Computed values

Within SevenNet-l3i5 (machine-learned potential), rhombohedral SrPbF4 [R-3m] is found to have a stiffness matrix element C44 of 31.09 GPa, a νH of 0.310, an aggregate compressional wave velocity VP of 4.205 km/s, an aggregate shear-wave velocity VS of 2.205 km/s and a Debye temperature from elastic constants of 283.5 K.
trigonal ordered In0.5Ga0.5Sb [P3m1] was studied in PBE, where its stiffness matrix element C44 equals 18.66 GPa.
Within PBEsol, cubic Mg2AgCd [Fm-3m] is found to have a stiffness matrix element C44 of 51.30 GPa and a νH of 0.334.
NiSi2 [Fm-3m] was studied in PBEsol, where its stiffness matrix element C44 equals 75.62 GPa, its νH equals 0.351, its aggregate compressional wave velocity VP equals 6.839 km/s, its aggregate shear-wave velocity VS equals 3.272 km/s and its Debye temperature from elastic constants equals 465.3 K.
Within PET-OMAD-S (machine-learned potential), trigonal Pb2HgS2Te [P3m1] is found to have a stiffness matrix element C44 of 11.27 GPa, a νH of 0.389, an aggregate compressional wave velocity VP of 2.053 km/s, an aggregate shear-wave velocity VS of 0.875 km/s and a Debye temperature from elastic constants of 94.65 K.
Within MACE-MPA-0 (machine-learned potential), O3-NaCoO2 is found to have a stiffness matrix element C44 of 50.35 GPa, a νH of 0.237, an aggregate compressional wave velocity VP of 5.799 km/s, an aggregate shear-wave velocity VS of 3.406 km/s and a Debye temperature from elastic constants of 521.6 K.
Within PET-OMat-S (machine-learned potential), hexagonal In2Mn2N3Cl3 [P-6m2] is found to have a stiffness matrix element C44 of 14.16 GPa.
Within SevenNet-0 (machine-learned potential), rhombohedral Ba4ZnCdSn2 [R-3m] is found to have a stiffness matrix element C44 of 5.60 GPa.
AlB2-type YB2 [P6/mmm] was studied in PET-OMat-S (machine-learned potential), where its stiffness matrix element C44 equals 163.5 GPa, its νH equals 0.130, its aggregate compressional wave velocity VP equals 8.271 km/s, its aggregate shear-wave velocity VS equals 5.395 km/s and its Debye temperature from elastic constants equals 767.2 K.
Within PET-MAD-S 1.6 (machine-learned potential), ScGaAs2 [R-3m] is found to have a stiffness matrix element C44 of 17.56 GPa, a νH of 0.377, an aggregate compressional wave velocity VP of 4.659 km/s, an aggregate shear-wave velocity VS of 2.068 km/s and a Debye temperature from elastic constants of 256.7 K.
Within MACE-MPA-0+D3(BJ) (machine-learned potential), GaN is found to have a stiffness matrix element C44 of 81.74 GPa, a νH of 0.244, a HV (empirical estimate) of 15.14 GPa, an aggregate compressional wave velocity VP of 6.970 km/s, an aggregate shear-wave velocity VS of 4.057 km/s and a Debye temperature from elastic constants of 595.2 K. As measured, it has a C44 of 101 GPa (wurtzite), a Poisson's ratio of 0.255 (isotropic average of measured elastic constants), a Knoop hardness of 10.8 GPa (wurtzite, 300 K), a longitudinal speed of sound of 7.8 km/s (from the single-crystal elastic constants), a transverse speed of sound of 4.44 km/s (from the single-crystal elastic constants) and a Debye temperature of 600 K (wurtzite).
Within LDA, InGa2As3 [P3m1] (remark: doubtful) is found to have a stiffness matrix element C44 of 32.78 GPa, a νH of 0.276, a HV (empirical estimate) of 5.340 GPa, an aggregate compressional wave velocity VP of 4.548 km/s, an aggregate shear-wave velocity VS of 2.531 km/s and a Debye temperature from elastic constants of 290.9 K.
Within SevenNet-0 (machine-learned potential), trigonal Te [P3121] (remark: doubtful: it relaxed to a cell whose proportions differ from the given one's by over 8%) is found to have a stiffness matrix element C44 of 5.99 GPa, a νH of 0.080, an aggregate compressional wave velocity VP of 1.149 km/s, an aggregate shear-wave velocity VS of 0.776 km/s and a Debye temperature from elastic constants of 78.55 K. When it is measured, the C44 is 30.94 GPa (trigonal, single crystal, 298 K), the Poisson's ratio is 0.33 (hexagonal), the longitudinal speed of sound is 2610 m/s (hexagonal, 293 K), the transverse speed of sound is 1.41 km/s (polycrystal, 98% dense, ultrasonic pulse-echo) and the Debye temperature is 153 K (low temperature limit).
Within SevenNet-0 (machine-learned potential), tetragonal Sr2TiBiO6 [P4/mmm] is found to have a stiffness matrix element C44 of 54.00 GPa.
Y2ScInN4 [R3m] was studied in PET-OMAD-S (machine-learned potential), where its stiffness matrix element C44 equals 86.76 GPa, its νH equals 0.258, its aggregate compressional wave velocity VP equals 6.999 km/s, its aggregate shear-wave velocity VS equals 3.995 km/s and its Debye temperature from elastic constants equals 561.5 K.
Within GFN1-xTB (tight binding), trigonal CSi3 [P3m1] is found to have a stiffness matrix element C44 of 50.72 GPa, a νH of 0.270, a HV (empirical estimate) of 9.462 GPa, an aggregate compressional wave velocity VP of 8.996 km/s, an aggregate shear-wave velocity VS of 5.053 km/s and a Debye temperature from elastic constants of 660.5 K.
rhombohedral HfSi5N8 [R-3m] was studied in MACE-MPA-0 (machine-learned potential), where its stiffness matrix element C44 equals 191.4 GPa.
Within PBE, InN is found to have a stiffness matrix element C44 of 43.61 GPa, a νH of 0.311, a HV (empirical estimate) of 7.274 GPa, an aggregate compressional wave velocity VP of 5.201 km/s, an aggregate shear-wave velocity VS of 2.723 km/s and a Debye temperature from elastic constants of 356.5 K. As measured, it has a Vickers hardness of 11.2 GPa and a Debye temperature of 660 K (wurtzite, calorimetric, calorimetry). As measured, InN (P63mc) has a C44 of 55 GPa (film, grazing-incidence inelastic x-ray scattering).
trigonal ZnHgSeTe [P3m1] was studied in WC (remark: doubtful), where its stiffness matrix element C44 equals 8.84 GPa, its νH equals 0.408, its aggregate compressional wave velocity VP equals 3.129 km/s, its aggregate shear-wave velocity VS equals 1.235 km/s and its Debye temperature from elastic constants equals 137.3 K.
Within MACE-MPA-0 (machine-learned potential), trigonal YSc2N3 [P-3m1] is found to have a stiffness matrix element C44 of 145.4 GPa, a νH of 0.191, an aggregate compressional wave velocity VP of 8.871 km/s, an aggregate shear-wave velocity VS of 5.485 km/s and a Debye temperature from elastic constants of 773.5 K.
trigonal HgCd2SeTe2 [P3m1] was studied in SevenNet-l3i5 (machine-learned potential), where its stiffness matrix element C44 equals 10.81 GPa.
tetragonal CuCl2 [P4/mmm] was studied in GFN1-xTB (tight binding), where its stiffness matrix element C44 equals -2.93 GPa.
hexagonal Ni6GeSi2 [P-62m] was studied in MACE-MPA-0 (machine-learned potential), where its stiffness matrix element C44 equals 100.2 GPa, its νH equals 0.327, its aggregate compressional wave velocity VP equals 6.124 km/s, its aggregate shear-wave velocity VS equals 3.108 km/s and its Debye temperature from elastic constants equals 462.1 K.
Within PBE, CsCl-type ScRu is found to have a stiffness matrix element C44 of 44.26 GPa, an orientationally averaged unscreened plasma frequency of 7.306 eV, a ⟨ρλ⟩ (orientational average) of 6.385 10⁻¹⁶ Ω m², a νH of 0.330, an aggregate compressional wave velocity VP of 5.429 km/s and an aggregate shear-wave velocity VS of 2.736 km/s.